Simulation summary

Formula	Symmetry	Theory	Volume [Å³/atom]	measured
Cu3RbBr2Cl2	C2	r2SCAN	27.0	-
beta-TiLi2O3	C2/c	HSE06	8.8	volume = 8.86 Å³/atom (diffraction)
BiBa	Pm-3m	r²SCAN+rVV10	39.2	-
Al2OsW3Si6	P4/mmm	r2SCAN	13.5	-
P4O6S4	R3c	r²SCAN+rVV10	19.4	P4O6S4 (I-4c2): volume = 20.20 Å³/atom (diffraction)
SnMgHo	I4/mmm	r2SCAN	25.1	-
Th3Pd4	R-3	r²SCAN+rVV10	22.4	-
BeSeO4	I-4	r2SCAN	12.9	-
NbO(PO4)	P4/n	r2SCAN	12.1	volume = 11.97 Å³/atom (298 K, diffraction)
InY2Ge2	P4/mbm	r2SCAN	22.8	-
ScRh3B2	R-3m	r2SCAN	12.3	-
CsRbAu2H4	R-3m	r2SCAN	26.9	-